According to r2SCANh, hcp Tm [P63/mmc] (remark: perhaps far from converged in the k-mesh) has a characteristic Debye temperature Θ of 212 K. Experimentally, Tm (P63/mmc) has a Debye temperature of 200 K (low-temperature limit).

At the PBE0 level, CuN3 [I41/a] (on the r2SCAN structure) shows a calculated E_gap of 3.0 eV. As measured, it has a band gap of 4.17 eV.

At the rVV10 level, PbTl₄Te₃ [I4/mcm] shows a mean atomic volume of 34 Å^3/atom. When it is measured, the volume is 31.96 Å³/atom (diffraction).

According to r2SCAN+rVV10, BiSbTeSe2 [R3m] has a lattice constant a of 4.174 angstrom and a c-axis lattice parameter of 29.811 angstrom. Experimentally, it has a = 4.16, c = 29.41 Å (powder XRD of crushed crystals).

According to r2SCAN, green phase CuSm₂BaO₅ (remark: 4f moments left out) has a spin contribution to the Cu magnetic moment of 0.62 Bohr magnetons.

At the rVV10 level, γ-CuBr shows a long-wavelength transverse optical (TO) phonon frequency of 122 cm⁻¹. When CuBr (F-43m) is measured, the zone-centre TO phonon is 133 cm⁻¹ (zincblende, single crystal, Raman scattering).

At the revPBE+D3 level, CoTa2O6 [P42/mnm] (remark: D3 may have made this false) shows a high-frequency dielectric constant of 6.55.

According to MACE-MPA-0 (a learned potential that was trained on PBE), at its own relaxed structure and not DFT's, α-KHF₂ [I4/mcm] has a mean atomic volume of 14 Å^3/atom. As measured, it has a volume of 13.68 Å³/atom (diffraction).

At the revPBE+D3 level, YbAgGe [P-62m] shows a magnetization M of 0.0 μB/atom.

At the QSGW with the vertex level, zinc-blende InP (using the r2SCAN-rVV10 relaxed structure) shows a calculated E_gap of 1.4 eV. As measured, InP (F-43m) has a band gap of 1.35 eV (sphalerite, at Γ).

According to HSE06, LuCo3B2 [P6/mmm] has a magnetization M of 0.2 μB/atom.

At the PBE0 level, vysotskite (PdS) [P4₂/m] shows a lattice constant a of 6.452 angstrom and a c-axis lattice parameter of 6.618 angstrom. In experiments on it, a = 6.429, c = 6.608 Å (diffraction).

According to r2SCAN+D3, Ga₃Pr₃Ge₂O₁₀S₃ [P6̄2c] has a ΔH_f of -2.4 eV atom⁻¹.

According to BEEF-vdW, with its ensemble's spread, BeBr₂ [Ibam] has a ΔH_f of -1.0 eV atom⁻¹. In the lab, it shows a formation enthalpy of -355.6 kJ/mol (298 K).

According to PBE0, Cu₂PbO₂ [C2/c] has a calculated smallest direct gap of 2.61 eV. In experiments on it, the band gap is 1.7 eV (powder, optical measurement).

According to PBEsol, cubic BaF₂ has a ΔH_f of -3.9 eV atom⁻¹. When BaF2 (Fm-3m) is measured, the formation enthalpy is -286.9 kcal/mol, or -4.147 eV/atom (single crystal, 298 K).